DFT results

When orthorhombic Ti5Pt5Ge2Si3 (Imm2, no. 44) is calculated with hybrid DFT (HSE06), the unit-cell parameter a is 4.157 Å, the unit-cell edge length b is 20.79 Å and the length of lattice vector c is 5.883 Å. We ran DFT (r2SCAN) on Se substituting for S (next to 4 Bi) in CsCuBi2S4 (P21/m) (1 in 16) (remark: doubtful: the cells may differ in a second way, such as a distortion that only some of them made, so their differences needn't come from the stated change) and found that its theoretical largest energy gap near the Fermi level is 0.594 eV and its theoretical HOMO-LUMO energy gap ΔEHL is 0.594 eV. We ran DFT (r2SCAN) on monoclinic Pd3Pt3CoAl2 (Cm, no. 8) and found that its maximum spin magnetic moment on a single atom is 2.098 μ_B. We ran DFT (r2SCAN) on the Zn_Ni^{0} defect in tetragonal ScNi2Zn (P4/mmm, no. 123) (32-atom host supercell) and found that its density of states within about 0.4 eV of the Fermi energy is 0.439 states/eV per atom. When rhombohedral Li3VS3Se (R3m, no. 160) is calculated with DFT (r2SCAN), the theoretical VBM–CBM gap is 2.1 eV. When BaSiSe3 (C2/m) is calculated with DFT (PBEsol), the heat of formation is -1.1 eV per atom. When the (110) surface plane of tetragonal ordered Hf0.75Zr0.25C (P4/mmm, no. 123) (4.6 Å thin film) is calculated with hybrid DFT (HSE06), the density of states within about 0.2 eV of the Fermi energy is 0.068 states/eV per atom. We ran DFT (r2SCAN) on the Mg_Al^{0} defect in tetragonal Mg2Ir5AlB2 (P4/mbm, no. 127) (40-atom host supercell) and found that its density of states within about 0.4 eV of the Fermi energy is 0.296 states/eV per atom. We ran r2SCAN+D3(BJ) on monoclinic ZrS3 (P2_1/m, no. 11) and found that its mass density is 3.744 g/cm^3, its mean nearest-neighbour distance is 2.332 Å, its unit-cell parameter a is 5.134 Å, its unit-cell edge length b is 3.633 Å, its length of lattice vector c is 8.984 Å and its conventional-cell β is 97.27 deg. Measurements on ZrS3 (P21/m) find a density of 3.66 g/cm³ (monoclinic, 298 K) and a = 5.111, b = 3.618, c = 8.973 Å (powder XRD at room temperature, on the paper's own axes). When the (001) surface plane of orthorhombic Nb3N (Pnma, no. 62) (8.1 Å thin film) is calculated with HISS+SOC (remark: doubtful: it includes the strain energy of another functional's geometry), the surface formation energy is 3.0 J m-2. When the (001) surface plane of tetragonal ZrTiAg (P4/nmm, no. 129) (9.3 Å thin film) is calculated with r2SCAN+D3(BJ)-ATM, the electron work function is 4.2 eV. When the Pb_Ti defect in tetragonal HfTi4N4 (I4/m, no. 87) (1-in-16 replacement) is calculated with r2SCAN+SOC (remark: doubtful: it includes the strain energy of another functional's geometry), the substitution energy is 8.0 eV. We ran DFT (PBEsol) on tetragonal Rb2TiBr2Cl4 (I4/mmm, no. 139) (remark: doubtful) and found that its directionally averaged hole effective mass (harmonic mean) is 1.226 mₑ. We ran DFT (PBEsol) on the (100) surface plane of tetragonal CsLiMgS2 (I-4m2, no. 119) (6.2 Å thin film) and found that its CBM depth below vacuum is 2.8 eV. We ran PET-OMat-S (machine-learned potential) on the Sc_Cu defect in orthorhombic Ba2CuO3 (Immm, no. 71) (1-in-5 replacement) and found that its substitution energy is -4.6 eV. When orthorhombic Ag3AuGa3 (Amm2, no. 38) is calculated with DFT (r2SCAN) (remark: doubtful: the cell and its end members may not have kept one structure), the Ag4Ga3–Au4Ga3 mixing energy (I4mm endmembers as reference) is -23.16 meV per atom. We ran DFT (r2SCAN) on the Ni_Cu defect in beta-CuCNS (P6_3mc, no. 186) (1-in-8 replacement) and found that its unit-cell parameter a is 3.762 Å, its length of lattice vector c is 10.92 Å, its average nearest-neighbor distance at the doped site is 1.855 Å and its lattice volume change on a per-atom basis is -1.345 %. We ran DFT (r2SCAN) on the (11-20) surface of Hf2S3 (R-3) (6.1 Å film) and found that its surface formation energy is 0.9 J m-2. When the (110) surface plane of tetragonal AgBiF4 (I4_1md, no. 109) (10.8 Å thin film) is calculated with BLYP, the ionisation energy is 6.5 eV. When the V_Al^{0} defect (site 1 of 2) in tetragonal ordered In0.25Al0.75Sb (I-42m, no. 121) (32-atom host supercell) is calculated with DFT (PBEsol), the theoretical largest energy gap near the Fermi level is 0.679 eV and the theoretical HOMO-LUMO energy gap ΔEHL is 0.000 eV. When the (11-20) surface plane of hexagonal Na6AsBi (P-6m2, no. 187) (13.1 Å thin film) is calculated with HISS, the theoretical minimum direct energy gap is 0.544 eV. When the V_N^{0} defect (site 6 of 6) in monoclinic Sc3In2AlN6 (Pm, no. 6) (48-atom host supercell) is calculated with DFT (r2SCAN), the average outward movement of the atoms coordinating the defect site is 0.026 Å and the maximum change in position of a host atom is 0.353 Å. We ran r2SCAN+D3(BJ) on the Sc_i^{0} defect in tetragonal Sc4GeSe3 (I4/mmm, no. 139) (32-atom cell, μi = μi(pure element)) and found that its energy of formation is 4.7 eV. We ran DFT (PBEsol) on the (10-10) surface plane of hexagonal Ti7Ni3 (P6_3mc, no. 186) (13.5 Å thin film) and found that its electron work function is 3.5 eV. We ran DFT (LDA) on MoMn2Al (Fm-3m) (remark: doubtful) and found that its density of states within about 0.2 eV of the Fermi energy is 0.851 states/eV per atom, its Fermi-surface average of vF is 2.296 10⁵ m/s, its spin polarization near EF is 10.06 % and its maximum spin magnetic moment on a single atom is 3.044 μ_B. We ran DFT (PBEsol) on the W_Ni defect in 2H-BaNiO3 (P6_3/mmc, no. 194) (1-in-6 replacement) and found that its net spin magnetization integrated over the cell is 2 μ_B and its maximum spin magnetic moment on a single atom is 0.634 μ_B. When a slab model of the (111) surface of TiAl3 (around 9 Å in thickness) is calculated with hybrid DFT (HSE06), the density of states within about 0.2 eV of the Fermi energy is 0.258 states/eV per atom. We ran optB88-vdW on the (110) surface plane of cubic MgRuNiAl (F-43m, no. 216) (8.4 Å thin film) and found that its electron work function is 4.2 eV. We ran N12 on the (010) surface plane of monoclinic CdHg2Te3 (Cc, no. 9) (6.9 Å thin film) and found that its CBM depth below vacuum is 3.7 eV. We ran WC on the Cu_Pd^{0} defect in tetragonal V3PdCu (I4mm, no. 107) (25-atom host supercell) and found that its density of states within about 0.4 eV of the Fermi energy is 0.904 states/eV per atom. When the V_Ga^{0} defect (site 2 of 2) in monoclinic ordered In0.5Ga0.5N (Cc, no. 9) (32-atom host supercell) is calculated with WC, the net spin magnetization integrated over the cell is 2.992 μ_B and the maximum spin magnetic moment on a single atom is 0.707 μ_B. We ran r2SCAN-L on the Ca_Mg defect in orthorhombic MgPt3O6 (Cmmm, no. 65) (1-in-6 replacement) (remark: doubtful: it includes the strain energy of another functional's geometry) and found that its substitution energy is -1.0 eV.